Computed values

Within r2SCAN meta-GGA, BaSrHfSnO$_6$ in F$\bar{4}$3m is found to have a formation energy of -3.06 eV/atom.
ordered Sc$_{0.5}$Al$_{0.5}$N in Pna2$_1$ was studied in GGA-PBE, where its formation energy equals -1.47 eV/atom.
Within AM05, RuFe$_2$Pt in P4/mmm (remark: doubtful: it includes the strain energy of another functional's geometry) is found to have a formation energy of 0.00 eV/atom.
hafnium silicate in P$\bar{4}$m2 was studied in GGA-PBEsol, where its formation energy equals -2.77 eV/atom. In the lab, HfSiO4 (I41/amd) shows a formation enthalpy of -2050 kJ/mol (powder, 298 K, drop solution calorimetry).
ordered W$_{0.75}$Mo$_{0.25}$SSe in P$\bar{6}$m2 was studied in r2SCAN meta-GGA (remark: doubtful: it includes the strain energy of another functional's geometry), where its formation energy equals -0.77 eV/atom.
ordered Cu$_2$Sb$_{0.5}$As$_{0.5}$ in P4mm was studied in DFT-LDA (remark: doubtful: it includes the strain energy of another functional's geometry), where its formation energy equals 0.04 eV/atom.
TiCr$_4$Re$_{24}$ in I$\bar{4}$3m was studied in GGA-PBE, where its formation energy equals 0.01 eV/atom.
Within r2SCAN meta-GGA, InAu$_3$O$_2$ in Pmma (remark: doubtful) is found to have a formation energy of -0.16 eV/atom.